Calculated properties

Crystal & Symmetry & Functional & Result & experimental value \\
\hline
C21H16NOP & P-1 & HSE & calculated smallest valence-to-conduction band separation at the same k-point 3.40 eV; calculated energy gap including spin-orbit interaction 3.37 eV & - \\
silver aluminate & P63/mmc & GW (G0W0@r²SCAN) & calculated smallest valence-to-conduction band separation at the same k-point 4.09 eV; quasiparticle renormalization factor Z at the VBM 0.76; QP weight at the CBM 0.79; calculated energy gap including spin-orbit interaction 2.93 eV; calculated minimum direct band gap with spin-orbit coupling 4.05 eV & AgAlO2 (Pna21): band gap 2.8 eV (powder) \\